At the r²SCAN level, the (110) surface of Cr3RhN (Pm-3m) (ending in 2 Cr over CrRhN) shows a work function of 4.23 eV.
According to r²SCAN, RuIn3(0 0 1) (P42/mnm) (top layer a half layer of In, then RuIn) has a work function of 4.38 eV.
At the r²SCAN level, the (001) surface of Nb5Ni4P4 (I4/m) (ending in Nb5Ni4P4 over Nb5Ni4P4) shows a work function of 4.25 eV.
According to r²SCAN, YPt2In(10-12) (P63/mmc) (top layer Pt, then YPt) has a work function of 3.80 eV.
According to r²SCAN, BaSr2Ca(1 0 0) (Fm-3m) (top layer 2 Sr, then BaCa) has a work function of 2.55 eV.
At the r²SCAN level, the (110) surface of Sc2Co (I4/mcm) (ending in Sc over 2 Co) shows a work function of 3.14 eV.
According to r²SCAN, the (10-10) surface of InRu2O6 (P-3m1) (ending in half a plane of O over half a plane of O, half a plane of InRu2, half a plane of O, half a plane of O and 2 O) has a work function of 5.78 eV.
At the r²SCAN level, LaPd(0 1 0) (Cmcm) (top layer La, then Pd) shows a work function of 2.50 eV.
At the r²SCAN level, HfZr3N4(01-18) (R-3m) (top layer HfZr3N4, then HfZr3N4) shows a work function of 2.14 eV.
At the r²SCAN level, Y4ScRh5(0 0 1) (P4/mmm) (top layer Y, then Rh, Y, Rh, Y, Rh and Y) shows a work function of 3.70 eV.
According to r²SCAN, the (10-1) surface of Sc6SeS5 (C2/m) (ending in Sc6SeS5 over Sc6SeS5) has a work function of 2.72 eV.
According to r²SCAN, the (100) surface of BaMg4Sn2 (P42/mnm) (ending in half a plane of Ba over Mg) has a work function of 2.31 eV.
According to r2SCAN+rVV10, Y6Bi5Se(1 3 1) (C2/m) (top layer Y6Bi5Se, then Y6Bi5Se) has a work function of 3.61 eV.
According to r²SCAN, iron diboride(0 1 0) (Pnma) (top layer B, then Fe) has a work function of 5.54 eV.
According to r²SCAN, CeRu2P2(0 0 1) (I4/mmm) (top layer a half layer of Ce, then P) has a work function of 1.74 eV.
According to r²SCAN, Sc3AgN(1 0 1) (I4/mcm) (top layer N, then Sc) has a work function of 4.15 eV.
According to r²SCAN, CaAuSi(1 0 1) (Imm2) (top layer a half layer of Ca, then 2 Au) has a work function of 2.89 eV.
At the r²SCAN level, Sc4MgPd5(0 0 1) (P4/mmm) (top layer Pd, then Sc) shows a work function of 4.48 eV.
At the r2SCAN+rVV10 level, Ag2CuSnSe4(1 1 0) (I-4) (top layer Se, then AgSn) shows a work function of 5.40 eV.
According to r²SCAN, L21 AgAuZn2(1 1 1) (top layer Ag, then Zn) has a work function of 4.10 eV.
At the r²SCAN level, the (0001) surface of Y3Mg3AgAu2 (P-62m) (ending in Mg3Au2 over Y3Ag) shows a work function of 3.53 eV.
According to r²SCAN, MnPt7(1 0 0) (Fm-3m) (top layer 4 Pt, then MnPt3) has a work function of 5.61 eV.
According to r²SCAN, SrCa6Ag2(0 1 0) (C2/m) (top layer SrCa6Ag2, then SrCa6Ag2) has a work function of 2.80 eV.
At the r²SCAN level, La2Cu2In(1 0 0) (P4/mbm) (top layer a half layer of In, then Cu) shows a work function of 3.71 eV.
At the r²SCAN level, nickel ditelluride(1 1 0) (Pa-3) (top layer NiTe, then Te) shows a work function of 4.84 eV. In the lab, NiTe2 (P-3m1) shows a work function of 4.5 eV (single crystal, (0001) face, 300 K, low-energy cutoff in two-photon photoemission).
At the r²SCAN level, the (100) surface of U2Co2Al (P4/mbm) (ending in Co over U) shows a work function of 3.76 eV.
According to r²SCAN, brownmillerite-type Ca2MnAlO5(1 0 0) (top layer O, then Mn) has a work function of 5.85 eV.
At the r²SCAN level, the (11-2) surface of YMgAu4 (C2/m) (ending in YMgAu4 over YMgAu4) shows a work function of 3.92 eV.
According to r²SCAN, MnNi5(1 3 1) (Cmmm) (top layer MnNi5, then MnNi5) has a work function of 4.77 eV.
According to r²SCAN, MoNiP(10-10) (P-62m) (top layer Mo, then P) has a work function of 4.20 eV.
According to r²SCAN, the (100) surface of V4MoFe (P4/mmm) (ending in half a plane of V2Fe over V2Mo) has a work function of 3.61 eV.
According to r²SCAN, HfNi3(10-11) (R-3m) (top layer 2 Ni, then 2 Ni and Ni) has a work function of 4.64 eV.